Simulation summary

According to revPBE+D3(BJ), ordered In0.5Ga0.5N [P3m1] (+1.5% uniaxial strain along [1-100]) has a volume per atom of 14 Å³ per atom. According to PBE+U, Ca2GaVO6 [Fm-3m] has a volume per atom of 11 Å³ per atom. According to CHGNet 0.3.0 (machine-learned potential), calcite-type AlBO3 [R-3c] has a volume per atom of 8 Å³ per atom. In the lab, it shows a volume of 7.91 Å³/atom (diffraction). According to rigid-ion Morse (force field), ScAl3O6 [P-3m1] has a volume per atom of 10 Å³ per atom. At the PBE level, HgV2P4O14 [P-1] (-3% biaxial strain in the (010) plane) (remark: doubtful) shows a volume per atom of 12 Å³ per atom. Experimentally, unstrained HgV2P4O14 (P-1) has a volume of 12.29 Å³/atom (diffraction). According to r2SCAN, Ga2AlSb3 [I-4m2] has a volume per atom of 29 Å³ per atom. At the PET-OMAD-S (machine-learned potential) level, face-centered cubic Pd (+1% biaxial strain in the (001) plane) shows a volume per atom of 15 Å³ per atom. When unstrained Pd (Fm-3m) is measured, the volume is 14.71 Å³/atom (diffraction). According to BLYP, SrSc2NbO6 [R32] has a volume per atom of 14 Å³ per atom. According to PET-MAD-S 1.6 (machine-learned potential), ordered Ga0.25Al0.75Sb [P-4m2] (at 2 GPa) has a volume per atom of 28 Å³ per atom. According to PET-OMAD-S (machine-learned potential), ordered W0.5Mo0.5O3 [Imma] has a volume per atom of 14 Å³ per atom. At the PBEsol level, Li5PS4Cl2 [Amm2] (+1% biaxial strain in the (001) plane) shows a volume per atom of 18 Å³ per atom. According to MACE-MPA-0 (machine-learned potential), Al2CoCu [P4/mmm] (+0.8% uniaxial strain along [110]) has a volume per atom of 12 Å³ per atom.